First-principles data

tetragonal Sc2CoSi2 (space group P4/mbm, tetragonal) by HSE06 => calculated band gap 0.00 eV
K2MnI5 (space group I4mm) by HISS => calculated band gap 0.55 eV
(100) orthorhombic SrAuP surface (space group Immm, orthorhombic), slab thickness = 6.4 Å by HSE06 => calculated band gap 0.00 eV
(10-10) trigonal PdNi5 surface (space group P-3m1, trigonal), slab thickness = 4.4 Å by LDA => calculated band gap 0.00 eV
(100) tetragonal VZnGa2 surface (space group I-4m2, tetragonal), slab thickness = 7.3 Å by HSE06 => calculated band gap 0.00 eV
Ti2Nb3Ru5, (100) slab, ~13 Å thick ({211} of the parent cubic lattice), outermost Ru replaced by Co by HSE06 => calculated band gap 0.00 eV
LaSn, (001) slab, ~13 Å thick, outermost La replaced by Ba by vdW-DF3-opt1 => calculated band gap 0.00 eV
(100) monoclinic CoPd2 surface (space group C2/m, monoclinic), slab thickness = 4.8 Å by GGA-PBEsol => calculated band gap 0.00 eV
monoclinic ordered WS1.5Te0.5 (space group Cm, monoclinic) by HSE06+D3(BJ) => calculated band gap 1.31 eV
ZrPtZnIn, (110) slab, ~9 Å thick, outermost In replaced by Sn by HSEsol => calculated band gap 0.00 eV
KPdH (space group Cmcm), (100) surface, 10.9 Å film by HISS+SOC => calculated band gap 1.79 eV
Cr2ZnC (space group R-3m) by LDA => calculated band gap 0.00 eV
Ca2PtAu (space group P21/m), (010) surface, 4.4 Å film by HSE06 => calculated band gap 0.00 eV
InSn (space group I41/amd) by rVV10 => calculated band gap 0.00 eV; vs measured: InSn (phase not stated): band gap = 0 eV (a metal, no gap)
InScO2 (space group Ima2) by HSE06 => calculated band gap 1.89 eV
Pt5Zn (space group P4/mmm), (110) surface, 9.7 Å film by vdW-DF3-opt2 => calculated band gap 0.00 eV
(100) tetragonal LaCoPO surface (space group P4/nmm, tetragonal), slab thickness = 3.9 Å by vdW-DF-C09 => calculated band gap 0.00 eV; vs measured: bulk LaCoPO (P4/nmm): band gap = 0 eV (metallic, no gap)
YAu4Sn (space group P4/mmm), (110) surface, 10.3 Å film by HSEsol => calculated band gap 0.00 eV
(100) orthorhombic K2CuNbSe4 surface (space group Fddd, orthorhombic), slab thickness = 4.3 Å by r2SCAN+D3(BJ)-ATM (remark: doubtful: a missing or small moment may come from starting with too little spin, or none) => calculated band gap 0.00 eV
(010) orthorhombic MnCoGe surface (space group Pnma, orthorhombic), slab thickness = 3.7 Å by HSE06 => calculated band gap 0.00 eV
monoclinic SrCa2Cu9 (space group C2/m, monoclinic) by GGA-PBEsol (remark: doubtful: it relaxed to a cell whose proportions differ from the given one's by over 8%) => calculated band gap 0.00 eV
CsPb2Cl5 (space group Immm), (100) surface, 4.3 Å film by GGA-PBEsol => calculated band gap 3.55 eV; vs measured: bulk CsPb2Cl5 (tetragonal layered, I4/mcm): optical gap = 4.27 eV (optical absorption)
monoclinic TaNbSnO6 (space group C2, monoclinic) by AM05 => calculated band gap 1.97 eV
(001) monoclinic Mn2Ni4Zn3 surface (space group C2/m, monoclinic), slab thickness = 22.1 Å by HISS => calculated band gap 0.00 eV
monoclinic InAlTe2S (space group Cm, monoclinic) by GW (G0W0@PBE) => calculated band gap 1.06 eV
monoclinic Hf2Ta2GaSi (space group C2, monoclinic) by GGA-PBEsol => calculated band gap 0.00 eV
Fr5Br4I (space group Immm), (100) surface, 5.2 Å film by r2SCAN+D3(BJ) => calculated band gap 4.12 eV
tetragonal AgCd2AlS4 (space group I-42m, tetragonal) by r²SCAN => calculated band gap 1.80 eV
NaO4I (space group C2/c), (001) surface, 8.8 Å film by HSE06 => calculated band gap 4.17 eV
rhombohedral Hf2ZrN2 (space group R3m, rhombohedral) by HSE06 => calculated band gap 0.00 eV
monoclinic ordered WSe0.75Te1.25 (space group Cm, monoclinic) by HSE06 => calculated band gap 1.23 eV
MgCd3SSe3 (space group P1) by HSE06 => calculated band gap 2.04 eV